Calculated properties

As measured, MoN (P63mc) has a volume of 10.01 Å³/atom (diffraction). At the PBE+D2 level, δ3-molybdenum mononitride shows a V/N of 9.9 Å³ per atom.
When CeO2 (Fm-3m) is measured, the highest zone-centre phonon is 465 cm⁻¹ (fluorite). According to PBEsol, cubic cerium dioxide (remark: without LO-TO splitting) has a highest phonon wavenumber at q = 0 (without LO–TO splitting) of 435 1/cm.
At the r²SCAN level, an atomically thin sheet of TiSSe shows an electronic DOS in a window of about ±0.2 eV centered on the Fermi energy of 0.221 states/eV per atom.
At the PBE level, MgZnSiO4 (#24) (+1.5% strain along the [010] axis, no transverse cell relaxation) shows a calculated energy gap of 3.48 eV.
According to revPBE, Zr4Al2CN (P-3m1) has an electronic DOS in a window of about ±0.2 eV centered on the Fermi energy of 0.375 states/eV per atom.
At the PBE level, SnPbZr2O6 (#25) (-0.75% uniaxial deformation along [010]) shows a harmonic mean of the directional hole effective masses of 0.594 m₀, a strain energy of 0.385 meV per atom and a tension-positive uniaxial stress of -1.034 GPa.
According to GLLB-SC, ferroelectric lithium tantalate (remark: doubtful) has a harmonic mean of the directional hole effective masses of 2.226 m₀.
At the PBE level, Ca4Sc2Mn2O11 (#123) (remark: not the ground state) shows a V/N of 12.2 Å³ per atom.
At the LDA level, hexagonal Ge2Sb2Te5 (P-3m1) (-0.8% biaxial strain in the (0001) plane) shows a strain energy of 1.045 meV per atom and an average in-plane normal stress (+ tensile, − compressive) of -0.729 GPa.
At the PBEsol level, Al3Ni2 (#166) (+3% (11-20) biaxial strain, out-of-plane dimension fixed) shows a calculated energy gap of 0.00 eV.
According to PBEsol, Zn5S4Te (#160) has a mass per unit volume of 4.653 g/cc, a mean NN distance of 2.341 Å, a lattice constant a of 3.886 Å, a c-axis lattice parameter of 47.70 Å and a mean distance between the zinc site and the 4 closest atoms of 2.386 Å.
According to PBEsol0, SbPbPO6 (P312) has a calculated energy gap of 4.48 eV.
At the PBE+U level, SbFeO3 (R3c) (spins ferromagnetic) shows a largest atomic spin magnetic moment of 4.167 Bohr magnetons.
At the optB88-vdW level, Zr3V3C4 (#156) (using the Zr3Ti3C4 cell parameters) (remark: doubtful) shows an electronic DOS in a window of about ±0.2 eV centered on the Fermi energy of 0.543 states/eV per atom.
According to rVV10, SnZnS2 (P-6m2) has a V/N of 28.0 Å³ per atom.
At the LDA level, In2SeS (#187) shows a harmonic mean of the directional hole effective masses of 0.121 m₀.
According to PBEsol, HfSiC2 (#186) has a harmonic mean of the directional hole effective masses of 1.118 m₀.
According to PET-OMAD-S+D3(BJ) (machine-learned potential), B3AlP4 (#115) has a Voigt–Reuss–Hill shear modulus of 86.35 GPa, an isotropic Young's modulus in the Voigt–Reuss–Hill (VRH) scheme of 214.4 GPa, a second-order elastic constant C11 of 257.6 GPa, a second-order elastic constant C12 of 43.24 GPa, a second-order elastic constant C13 of 91.90 GPa and a second-order elastic constant C33 of 285.4 GPa.
At the PET-OMat-S (machine-learned potential) level, Ir2Ni2SiGe (#156) shows a V/N of 13.0 Å³ per atom.
At the r²SCAN level, Ba2ZrPbO6 (#87) (+1.6% (001) biaxial strain) shows a calculated energy gap of 2.33 eV.
According to LDA, TiSnS3Se (#156) (+2.4% (0001) biaxial strain) has a strain energy of 11.13 meV per atom and an average in-plane normal stress (+ tensile, − compressive) of 3.428 GPa.
According to PBEsol, Cu2SiO4 (#227) has an electronic DOS in a window of about ±0.4 eV centered on the Fermi energy of 0.626 states/eV per atom, a spin polarisation near the Fermi level of -80.58 % and a largest atomic spin magnetic moment of 0.612 Bohr magnetons.
According to PBEsol, LaNdFeO4 (I4mm) (remark: doubtful) has a heat of formation of -2.77 eV atom⁻¹.
At the HSE06 level, TiWO5 (#107) (at 6 GPa) shows a calculated energy gap of 2.12 eV.